First-principles data

NiTa3 (Pm-3n), lattice fixed to that of Ta3Pd
functional: WC
magnetic moment per atom: 0.00 μB per atom

Ag6Au2Fe (C2/m)
functional: DFT-LDA
magnetic moment per atom: 0.33 μB per atom

Co3Fe4Pd (I4/mmm)
functional: DFT (PBEsol)
magnetic moment per atom: 2.04 μB per atom

SrMnZnAs (P4/nmm), on the lattice of SrMnZnP
functional: r2SCAN meta-GGA
magnetic moment per atom: 0.52 μB per atom

NiPbTi (F-43m), lattice fixed to that of TiPtPb
functional: HSE06 hybrid DFT
magnetic moment per atom: 0.00 μB per atom

CdFe4Ta (F-43m)
functional: DFT (PBEsol)
magnetic moment per atom: 0.99 μB per atom

MnRhAsO (Pmmn), spins up-up-down-down
functional: DFT (PBEsol)
magnetic moment per atom: 0.00 μB per atom

MnPtSeS3 (Cm)
functional: HSE06 hybrid DFT
magnetic moment per atom: 0.50 μB per atom

CoV (Pm-3m), ε_[110] = -0.5%, uniaxial
functional: DFT (PBEsol)
magnetic moment per atom: 0.91 μB per atom

Re2U (Fd-3m)
functional: PBEsol+SOC
remark: doubtful
magnetic moment per atom: 0.03 μB per atom

HgMn3S4 (Pmm2)
functional: WC
remark: not the ground state
magnetic moment per atom: 1.87 μB per atom

Al4CoPtRh2 (R-3m), under biaxial strain of -1% in the (0001) plane
functional: r2SCAN meta-GGA
magnetic moment per atom: 0.20 μB per atom

Br6CdNi2 (P-31m)
functional: DFT-LDA
magnetic moment per atom: 0.44 μB per atom

Mn2Ni3Pt2V3 (P4/mmm)
functional: v2-sregTM
magnetic moment per atom: 0.77 μB per atom

MoPt3 (Pm-3m), (001) plane strained biaxially by +1.5%, remaining dimensions unchanged
functional: PBEsol+SOC
magnetic moment per atom: 0.43 μB per atom

UGe2 (Cmmm), +1.5% biaxial strain in the (100) plane
functional: DFT (PBEsol)
magnetic moment per atom: 0.57 μB per atom
experiment: unstrained UGe2 (Cmmm): saturation moment per atom 0.467 μB (low temperature)

CoF6Ga (R-3), under uniaxial strain of +1.5% in the [0001] direction, other dimensions fixed
functional: DFT (PBEsol)
magnetic moment per atom: 0.50 μB per atom

Fe7Ni2Pd2Re3 (P4mm), lattice fixed to that of Mn3Fe7Ni2Pd2
functional: DFT (PBEsol)
magnetic moment per atom: 0.98 μB per atom

Ba2MnSe4 (Fmmm), ε_[100] = -3%, uniaxial
functional: BEEF-vdW
remark: not the ground state
magnetic moment per atom: 0.00 μB per atom

Pd2MnGa (Fm-3m)
functional: DFT (PBEsol)
magnetic moment per atom: 1.00 μB per atom

ordered Hf0.5Zr0.5Fe2 (F-43m), ε_[001] = +2%, uniaxial
functional: DFT-LDA
magnetic moment per atom: 0.73 μB per atom

AgBa2NiSb2 (P-6m2)
functional: rev-vdW-DF2
magnetic moment per atom: 0.04 μB per atom

Al2La3O9Ti (P-3m1), pressure: 12 GPa
functional: DFT (PBEsol)
magnetic moment per atom: 0.06 μB per atom

GdI3O9 (P2_1/c)
functional: LDA+U
magnetic moment per atom: 0.54 μB per atom

Fe7Ni2 (P-3m1), under biaxial strain of +3.6% in the (0001) plane
functional: DFT (PBEsol)
magnetic moment per atom: 2.17 μB per atom

Co3Mo2NiPt2 (I-4m2)
functional: HSE12
magnetic moment per atom: 0.63 μB per atom

SnVS4 (P-3m1)
functional: rVV10
magnetic moment per atom: 0.17 μB per atom

Co5Cr (Cmmm)
functional: r2SCAN meta-GGA
magnetic moment per atom: 1.48 μB per atom

FeNi3 (I4/mmm), lattice fixed to that of Ni3Sn
functional: OFR2
magnetic moment per atom: 1.24 μB per atom
experiment: unstrained FeNi3 (Pm-3m): saturation moment per atom 1.183 μB (magnetic induction)

CoGeMnRh (F-43m)
functional: DFT (PBEsol)
magnetic moment per atom: 1.25 μB per atom
experiment: saturation moment per atom 1.225 μB (LiMgPdSn-type (Y-type) cubic Heusler, 5 K, vibrating sample magnetometry up to 50 kOe)

BiFeO6Pb2 (Fm-3m)
functional: LAK
magnetic moment per atom: 0.50 μB per atom

AgCuF8Ti (P3m1)
functional: DFT-LDA
magnetic moment per atom: 0.01 μB per atom